Calculated properties

cubic NbCo<sub>4</sub>Pt in F-43m, No. 216, (001) biaxial strain, ε = -1.5%
functional: HSE06
calculated VBM–CBM gap: 0.00 eV

rhombohedral PtCo<sub>2</sub>CuAl<sub>4</sub> in R-3m, No. 166
functional: LAK
remark: doubtful: it includes the strain energy of another functional's geometry
formation energy from the elements: -0.47 eV/atom

rhombohedral aluminum monoxycarbide in R-3m, No. 166
functional: MACE-MPA-0 (machine-learned potential)
volume per atom: 10.3 Å³/atom

trigonal Zr<sub>2</sub>TiCN<sub>2</sub> in P3m1, No. 156
functional: BLYP
remark: doubtful: it includes the strain energy of another functional's geometry
formation energy from the elements: -1.60 eV/atom

orthorhombic tribromofluoromethane in Pnma, No. 62
functional: rVV10
volume per atom: 25.1 Å³/atom

rhombohedral ZrTiV<sub>3</sub>Fe in R3m, No. 160
functional: HSE06
near-Fermi-level density of states (DOS, window half-width ≈ 0.2 eV): 0.612 states/eV per atom

zinc-blende magnesium selenide in F-43m, No. 216, +1.12% shear deformation between [001] and [110]
functional: HSE06
calculated lowest direct band-gap energy E<sub>dir</sub>: 3.568 eV
hole conductivity effective mass (directional harmonic mean): 0.533 m_0
total energy per atom referenced to zero strain: 0.263 meV/atom
shear stress σ<sub>s</sub>: 0.285 GPa
experiment: unstrained MgSe (zinc blende, F-43m): band gap = 4.05 eV (300 K)

trigonal MnCo<sub>3</sub>Al<sub>2</sub> in P-3m1, No. 164
functional: r2SCAN
near-Fermi-level density of states (DOS, window half-width ≈ 0.4 eV): 0.522 states/eV per atom
DOS spin polarization near E<sub>F</sub>: 39.43 %
highest spin moment of any atom: 2.933 μ_B

cubic BeZrIrAl in F-43m, No. 216
functional: PET-OMat-S (machine-learned potential)
volume per atom: 15.1 Å³/atom

cubic Mo<sub>3</sub>Au in Pm-3n, No. 223
functional: LDA
remark: doubtful: it includes the strain energy of another functional's geometry
formation energy from the elements: 0.13 eV/atom

orthorhombic Ca<sub>3</sub>GeO in Imma, No. 74, uniaxially strained by +0.75% along [010]
functional: r2SCAN50
calculated VBM–CBM gap: 2.39 eV
experiment: Ca3GeO (Imma): optical gap = 0.8 eV (from a Tauc plot for a direct gap, at room temperature, by diffuse reflectance, on a pressed powder)

chalcopyrite silver indium selenide
functional: PBE0
calculated lowest direct band-gap energy E<sub>dir</sub>: 1.569 eV
experiment: band gap = 1.2 eV (chalcopyrite, 298 K)

Hf2CrMn3 in R-3m, +2.4% biaxial strain in the (10-10) plane, other dimensions held
functional: PBEsol
remark: doubtful
net magnetic moment μ: 0.35 μB per atom

cubic TiCu<sub>2</sub>Al in Fm-3m, No. 225, (111) biaxial strain, ε = -1.2%
functional: MACE-MPA-0 (machine-learned potential)
volume per atom: 13.5 Å³/atom
experiment: unstrained TiCu2Al (Fm-3m): volume = 13.66 Å³/atom (diffraction)

monoclinic C<sub>3</sub>H<sub>9</sub>ISn in P2<sub>1</sub>/m, No. 11, at a pressure of 4.5 GPa
functional: HSE06+D3(BJ)
remark: doubtful: the cell isn't fully relaxed; without LO-TO splitting
highest Γ-point phonon frequency: 3246 cm^-1

orthorhombic Pb<sub>2</sub>ZrSnO<sub>6</sub> in Pmm2, No. 25, (001) biaxial strain, ε = +1%
functional: r2SCAN
remark: doubtful
hole conductivity effective mass (directional harmonic mean): 1.386 m_0

TlCdCrBr6 in P312, on the lattice of TlCdCrCl6
functional: rMS-RPBEl
net magnetic moment μ: 0.33 μB per atom

trigonal GePtS<sub>2</sub>Te<sub>2</sub> in P-3m1, No. 164
functional: r2SCAN+rVV10
formation energy from the elements: -0.27 eV/atom

Sb4AlN3As2 in Cm
functional: HSE06
remark: doubtful: it includes the strain energy of another functional's geometry
formation energy from the elements: 0.20 eV/atom

tetragonal CaCuGa<sub>6</sub> in P4/mmm, No. 123, at a pressure of 5 GPa
functional: PBEsol
calculated VBM–CBM gap: 0.00 eV

HfZrNi2Au in Cmmm
functional: PBEsol
volume per atom: 15.7 Å³/atom

rhombohedral Al<sub>6</sub>PAs<sub>5</sub> in R3, No. 146, constrained to the Ga<sub>6</sub>PAs<sub>5</sub> lattice
functional: WC
calculated lowest direct band-gap energy E<sub>dir</sub>: 1.955 eV

orthorhombic InB<sub>4</sub>P<sub>4</sub>Sb in Imm2, No. 44
functional: MACE-MPA-0 (machine-learned potential)
Debye characteristic temperature from elastic data: 379.9 K

LaSnSbO6 in P-31c
functional: HSE06+BSE
BSE refractive index at 589 nm: 1.907